Task: estimate the GGA-PBEsol result for alpha-caesium lead triiodide (under an applied pressure of 0.5 GPa).
Answer: volume 47.8 Å³ per atom
In experiments on CsPbI3 (Pnma) at ambient pressure, the volume is 47.46 Å³/atom (295 K, diffraction).

Task: estimate the CHGNet 0.3.0+D3(BJ) (machine-learned potential) result for ordered Hf<sub>0.75</sub>Zr<sub>0.25</sub>SiS (I4mm, tetragonal) (+1.6% isotropic strain within the (100) plane).
Answer: volume 16.7 Å³ per atom

Task: estimate the GGA-PBE result for N2 Ti2 Zn1 (P4mm, tetragonal).
Answer: volume 15.2 Å³ per atom

Task: estimate the PET-OMAD-S (machine-learned potential) result for Cl1 O4 P1 Sn2 (Ama2, orthorhombic) (+0.8% isotropic strain within the (001) plane).
Answer: volume 17.5 Å³ per atom
Experimentally, unstrained Cl1 O4 P1 Sn2 (Ama2) has a volume of 17.37 Å³/atom (diffraction).